Computed values

Crystal & Symmetry & Case & expt. & Functional & Remark & Theoretical band gap [eV] \\
\hline
orthorhombic TiNbWAl & No. 35 & - & - & HSE12s+SOC & - & 0.00 \\
Mg3ZnO4 & C2/m & -0.8% biaxial strain in the (010) plane & - & DFT-HSE06 & - & 5.21 \\
hexagonal ordered Nb2In0.5Al0.5C & No. 187 & - & - & WC & - & 0.00 \\
monoclinic ordered Sr0.5Ca0.5O2 & No. 5 & +3% biaxial strain parallel to (001) & - & DFT (LDA) & - & 2.96 \\
trigonal ordered Sn0.125Si0.375Ge0.5 & No. 156 & P = 1 GPa & - & rSCAN & - & 0.00 \\
orthorhombic SnO2 (tin dioxide) & No. 72 & P = 6 GPa & SnO2 (phase not stated): band gap = 3.5 eV (approximate value, undoped n-type) & rVV10 & - & 0.46 \\
cubic VPd3 & No. 221 & under uniaxial strain of +2.25% in the [111] direction & - & HISS & not the ground state & 0.00 \\
tetragonal ZrScFePd & No. 139 & - & - & DFT-PBEsol & - & 0.00 \\
rhombohedral NaScCu2Cl6 & No. 148 & - & - & DFT (LDA) & - & 1.88 \\
monoclinic N (nitrogen) & No. 15 & under uniaxial strain of -1% in the [001] direction & N2 (Pa-3): optical gap = 8.5 eV (film, 6 K, VUV absorption) & HSE06+D3(BJ) & - & 9.54 \\
trigonal SrGeSeO6 & No. 149 & with the lattice vectors of SrGeTeO6 & - & DD-r2SCANH & - & 5.46 \\
La2PtPdP2 & P-6m2 & +1% biaxial strain in the (0001) plane & - & DFT-HSE06 & - & 0.00 \\
monoclinic CdSbP & No. 5 & under uniaxial strain of +1% in the [100] direction & - & DFT (LDA) & doubtful: the gap is so narrow that the bands may be crossed or inverted & 0.10 \\
tetragonal B2CS & No. 122 & - & - & DFT-HSE06 & - & 2.22 \\
Fe2Ni & Fd-3m & - & - & DFT-HSE06 & - & 0.00 \\
zinc-blende cadmium selenide & - & +2.4% biaxial strain parallel to (110) & unstrained CdSe (sphalerite, F-43m): band gap = 1.7 eV (300 K, direct) & DFT-HSE06 & - & 1.29 \\
cubic V7Cu & No. 229 & - & - & DFT-HSE06 & - & 0.00 \\
monoclinic InCl2Br & No. 12 & - & - & rVV10 & - & 2.50 \\
tetragonal Hf5BN4 & No. 87 & P = 3 GPa & - & DFT-HSE06 & - & 0.00 \\
HgAsP & P3m1 & - & - & HSE06+D3(BJ) & - & 0.26 \\
monoclinic ordered K1.5Rb0.5AgBi & No. 6 & - & - & DFT-HSE06 & - & 1.24 \\
hexagonal Cu3Sn & No. 194 & (11-20) plane strained biaxially by +3%, remaining dimensions unchanged & unstrained Cu3Sn (phase not stated): band gap = 0 eV (a metal, no gap) & DFT-PBEsol & - & 0.00 \\
trigonal Ca3Cu2Zn2P4 & No. 164 & -4.5% [0001] uniaxial strain, lateral dimensions fixed & - & DFT-HSE06 & - & 0.79 \\
rock-salt barium oxide & No. 225 & - & band gap = 3.8 eV & SCAN & - & 2.36 \\